First-principles data

[PBE+D3(BJ)] CdZnNCl (No. 156): K0 = 46 GPa
[LDA] Sb2Te3, sheet, +2% biaxial strain in its plane: calculated bandgap energy = 0.53 eV
[PBE+U] Na4VNi3O8 (No. 166): volume per atom = 10.5 Å3/atom
[MACE-MPA-0 (machine-learned potential)] CrNbN2 (R-3m): K0 = 276 GPa
[PBE] NiAs-type MoN (P63/mmc), at 7.5 GPa: lattice parameter a = 2.836 Å, unit-cell edge length c = 5.662 Å, mass per unit volume = 9.263 g/cm3, mean nearest-neighbour distance = 2.164 Å, shortest N–neighbor distance in the first coordination shell = 2.164 Å, first-shell N bond distance (max.) = 2.164 Å [experiment: MoN (phase not stated) at ambient pressure: density 9180 kg/m³]
[PBEsol] In3Sb (No. 25): N(E) within ~0.2 eV of EF = 0.484 states/eV per atom, average vF = 7.610 10⁵ m/s
[SevenNet-l3i5 (machine-learned potential)] FeCoNi2B4 (No. 6): lowest zone-center optical phonon frequency (negative if imaginary) = 128.3 cm⁻¹
[MEAM (force field)] Pd (Fm-3m), -0.5% uniaxial strain along [111]: volume per atom = 14.7 Å3/atom [experiment: unstrained Pd (Fm-3m): volume 14.71 Å³/atom (diffraction)]
[PBE] Ba3HfZr2O9 (Cmmm): volume per atom = 15.1 Å3/atom
[PBEsol] Si3Ge5 (P-43m): E_form = 0.02 eV/atom
[PBE] TiZrO4 (R-3m): calculated Eg^dir = 1.896 eV [experiment: TiZrO4 (alloy, Pbcn): band gap 3.65 eV (diffuse reflectance at room temperature)]
[r²SCAN] c-BN: lattice parameter a = 3.608 Å, mass per unit volume = 3.510 g/cm3, mean nearest-neighbour distance = 1.562 Å [experiment: a = 3.616 Å (c-BN, 298 K, X-ray structural analysis), density 3.48 g/cm³ (cubic, theoretical full density)]
[PBEsol] ordered Hf0.75Zr0.25O2 (No. 38): E_form = -3.62 eV/atom
[PBE+rVV10L] TiZrS4 (P-6m2), on the lattice of TiMoS4 (remark: doubtful): N(E) within ~0.2 eV of EF = 0.190 states/eV per atom
[PBEsol] FePd (No. 187): total magnetic moment per atom = 1.56 μ_B/atom [experiment: FePd (alloy, Fm-3m): saturation moment per atom 1.685 μB (magnetic induction)]
[PBE] YLuN2 (No. 123): volume per atom = 14.2 Å3/atom
[PBE] NaCu7O4 (C2/m), +4.5% shear strain between [010] and [001] (remark: doubtful): hole conductivity effective mass (directional harmonic mean) = 0.837 m_0
[PBE] KTiSSe (No. 25): N(E) within ~0.2 eV of EF = 0.611 states/eV per atom, average vF = 1.105 10⁵ m/s, spin polarization around the Fermi energy = 99.61 %, max. atomic spin moment ms = 0.990 Bohr magnetons
[PBE] InGaPBi (No. 25): volume per atom = 29.7 Å3/atom
[PBEsol] MgMnTe2 (No. 156) (remark: not the ground state): elastic stiffness coefficient c33 = 59.43 GPa, elastic stiffness coefficient c44 = 9.00 GPa, max. atomic spin moment ms = 4.173 Bohr magnetons
[LDA] ordered InAs0.5Sb0.5 (No. 115) (remark: doubtful: it includes the strain energy of another functional's geometry): E_form = -0.09 eV/atom
[r²SCAN] Ga4ScAlN6 (No. 8): lattice parameter a = 11.78 Å, cell parameter along the b axis = 3.221 Å, unit-cell edge length c = 7.632 Å, mass per unit volume = 5.148 g/cm3, mean nearest-neighbour distance = 1.937 Å, lattice angle β of the conventional cell = 104.4 deg
[PBE0@PBE] ordered Ge0.1875Si0.8125 (No. 8): calculated bandgap energy = 1.69 eV
[HSE06@PBE] BaPI (Cc): calculated bandgap energy = 0.89 eV
[PET-OMat-S (machine-learned potential)] Hf4ZrTa5Si6 (No. 143), under biaxial strain of +2.4% in the (0001) plane: energy difference ΔE with respect to the unstrained lattice = 20.87 meV atom⁻¹, average in-plane stress (tensile positive) = 7.654 GPa
[PBEsol] ordered Sc0.75In0.25N (No. 166), under biaxial strain of -3% in the (0001) plane: calculated bandgap energy = 0.32 eV
[rev-vdW-DF2] GaBNSb (No. 25), at the lattice parameters of AlBNSb: mean nearest-neighbour distance = 1.791 Å, average first-shell bond length around the Ga site = 1.967 Å
[PBEsol] VO2 (No. 61): volume per atom = 10.0 Å3/atom [experiment: VO2 (P21/c): volume 9.79 Å³/atom (diffraction)]
[GW (G0W0@PBE)] TiSiO4 (No. 113): calculated bandgap energy = 3.35 eV
[GFN1-xTB (tight binding)] HfWZr2S8 (No. 12): calculated bandgap energy = 0.00 eV
[LDA] HfVNb2N4 (No. 10), under biaxial strain of +0.8% in the (100) plane: volume per atom = 10.2 Å3/atom
[PBEsol] FeHI (No. 194) (remark: not the ground state): total magnetic moment per atom = 0.89 μ_B/atom